Simulation summary

Compound; Symmetry; System; observed; Theory; Calculated band gap E_g [eV]
trigonal ScAgTe2; P-3m1; -; -; r2SCAN+D3(BJ); 0.4
tetragonal Ba2LaAgF8; I4/mmm; -; -; r2SCAN+D4; 4.0
rhombohedral Ni4Ag; R-3m; -; -; AM05; 0.0
NbMoSeTe3; P3m1; -; -; sX-LDA; 0.0
tetragonal NbZnPt2; P4/mmm; -; -; BLYP; 0.0
cubic NbCoSi; F-43m; +1.5% uniaxial strain along [111]; -; r2SCAN50; 3.6
rhombohedral LaNiO3; R-3c; -; band gap 0 eV (a metal, no gap); BLYP; 0.0
cubic VInF3; Pm-3m; -3% biaxial strain in the (111) plane; -; HSE06; 2.3